DFT results

formula & symmetry & system & measured & functional & remark & result \\
\hline
LaAgSb2 & P4/nmm, No. 129 & - & - & PET-OMAD-S (machine-learned potential) & - & cell volume per atom 25.5 A^3/atom \\
InAlPAs & P3m1 & +1.5% biaxial strain in the (0001) plane, other dimensions held & - & HSE06@PBE & - & calculated E_gap 1.80 eV \\
wurtzite cadmium monosulfide & - & - & volume = 25.12 Å³/atom (diffraction) & revPBE+D3(BJ) & - & cell volume per atom 25.0 A^3/atom \\
zinc-blende BP & F-43m & +2.4% biaxial strain in the (001) plane, other dimensions held & unstrained BP (zincblende, F-43m): electron mass = 0.67 m_e (300 K) & DFT-LDA & - & conduction-band effective mass 0.32 mₑ \\
ZnO & F-43m & +1.5% biaxial strain in the (001) plane & - & PET-OMat-S (machine-learned potential) & - & strain energy 1.892 meV/atom; half-trace of the in-plane stress tensor (compression negative) 1.601 GPa \\
ordered Ga0.5Al0.5Sb & P-4m2, No. 115 & - & - & vdW-DF-cx & doubtful & conduction-band effective mass 0.04 mₑ \\
CsCl-type rhodium aluminide & - & - & - & PET-OMAD-S (machine-learned potential) & - & GH 99.11 GPa; polycrystalline Young's modulus (Hill) 253.3 GPa; stiffness matrix element C11 299.4 GPa; stiffness matrix element C12 135.8 GPa; stiffness matrix element C44 112.7 GPa; Voigt-Reuss-Hill Poisson ratio ν_VRH 0.278 \\
boron nitride & P-6m2, No. 187 & started as WC type & BN (F-43m): volume = 5.91 Å³/atom (diffraction) & rev-vdW-DF2 & - & cell volume per atom 5.9 A^3/atom \\
Na4Cl3F & Pm-3m & - & - & r2SCAN meta-GGA & doubtful: it includes the strain energy of another functional's geometry & excess enthalpy over a mechanical mixture of Fm-3m NaCl and Fm-3m NaF 93.06 meV/atom \\
L12 TiPd3 & Pm-3m, No. 221 & +1.6% uniaxial strain along [001] & unstrained TiPd3 (Pm-3m): volume = 13.94 Å³/atom (diffraction) & DFT-LDA & - & cell volume per atom 14.2 A^3/atom \\
GaAlN2 & P3m1 & -1.2% biaxial strain in the (0001) plane & - & r²SCAN+D3(BJ) & - & direction-averaged hole mass mh (harmonic mean) 0.611 mₑ \\
B1 scandium monoarsenide & - & at 15 GPa & - & DFT-LDA & - & N(E) within ~0.2 eV of EF 0.138 states/eV per atom; GH 75.38 GPa; polycrystalline Young's modulus (Hill) 194.8 GPa; stiffness matrix element C11 374.2 GPa; stiffness matrix element C12 46.71 GPa; stiffness matrix element C44 42.16 GPa \\
BeZnS2 & P3m1, No. 156 & +3% biaxial strain in the (0001) plane & - & HSE06@PBE & - & calculated E_gap 4.41 eV \\
AlRhCu6 & P-6m2, No. 187 & - & - & MACE-MPA-0 (machine-learned potential) & - & stiffness matrix element C44 40.65 GPa; Voigt-Reuss-Hill Poisson ratio ν_VRH 0.363; longitudinal wave velocity of the polycrystalline aggregate 4.880 km/s; polycrystalline shear wave velocity 2.266 km/s; ΘD (elastic) 326.8 K \\
ZrSiO4 & I41/amd & - & a = 6.616 Å (zircon, X-ray diffraction) & DFT (PBEsol) & doubtful & length of lattice vector a 6.618 Å; average nearest-neighbor distance at the 8-coordinate Zr site 2.197 Å \\
Mg2ZnO3 & I4/mmm, No. 139 & +2.25% biaxial strain in the (001) plane, other dimensions held & - & MS2 & - & conduction-band effective mass 0.28 mₑ \\
hexagonal InGaO3 & P63/mmc & - & InGaO3 (β-Ga2O3 type, C2/m): band gap = 3.3 eV (approximate) & DFT (PBEsol) & - & calculated direct gap Eg,dir 1.743 eV \\
PtCu3 & Pm-3m & -0.75% biaxial strain in the (111) plane & - & SevenNet-l3i5 (machine-learned potential) & - & strain energy 1.433 meV/atom; half-trace of the in-plane stress tensor (compression negative) -2.418 GPa \\
B1 strontium monoxide & - & - & electron mass = 0.77 m_e (polaron, Hall mobility) & GLLB-SC & - & conduction-band effective mass 0.57 mₑ \\
ordered ZnTe0.5S0.5 & P-4m2, No. 115 & - & - & Stillinger-Weber (force field) & - & cell volume per atom 24.2 A^3/atom \\
TaW2Cu & F-43m, No. 216 & - & - & DFT (PBEsol) & - & cell volume per atom 15.3 A^3/atom \\
Ir3Cu & P-6m2, No. 187 & - & - & PET-OMAD-S (machine-learned potential) & - & bulk modulus 305 GPa \\
hexagonal WC & P-6m2 & +2.4% uniaxial strain along [0001], other dimensions held & - & r2SCAN meta-GGA & - & N(E) within ~0.2 eV of EF 0.117 states/eV per atom; strain energy 17.70 meV/atom; σ_uniaxial (tensile > 0) 22.18 GPa \\
ZrGeO4 & I41/a & - & - & HSE06@PBE & - & calculated direct gap Eg,dir 6.103 eV \\
Sc4SeN3 & Pm-3m & - & - & PET-OMAD-S (machine-learned potential) & - & cell volume per atom 13.4 A^3/atom \\
rock-salt SnAs & Fm-3m & at 3 GPa & - & optB88-vdW & - & N(E) within ~0.2 eV of EF 0.335 states/eV per atom; mean Fermi velocity ⟨vF⟩ 14.22 10⁵ m/s \\
cubic BAs & F-43m & -1.5% biaxial strain in the (001) plane & - & GFN1-xTB (tight binding) & - & conduction-band effective mass 0.35 mₑ \\
HfWN & P3m1, No. 156 & - & - & r2SCAN meta-GGA & - & lowest Γ-point phonon frequency excluding acoustic modes (imaginary reported as negative) 104.7 cm^-1 \\
rutile ruthenia & - & +0.5% uniaxial strain along [001] & unstrained RuO2 (P42/mnm): volume = 10.46 Å³/atom (diffraction) & DFT-LDA & - & cell volume per atom 10.1 A^3/atom \\
chalcopyrite lithium aluminum ditelluride & - & on the lattice of LiGaTe2 & - & DFT (PBEsol) & - & mean nearest-neighbor separation 2.649 Å; average nearest-neighbor distance at the 4-coordinate Al site 2.622 Å \\
Mg3PbSe4 & Pm-3m, No. 221 & - & - & DFT (PBEsol) & - & polycrystalline shear wave velocity 2.591 km/s; ΘD (elastic) 301.8 K \\
Ba2SrHg3 & P-3m1 & - & - & DFT-LDA & - & N(E) within ~0.4 eV of EF 0.676 states/eV per atom; excess enthalpy over a mechanical mixture of Pm-3m SrHg and Pm-3m BaHg 3.410 meV/atom \\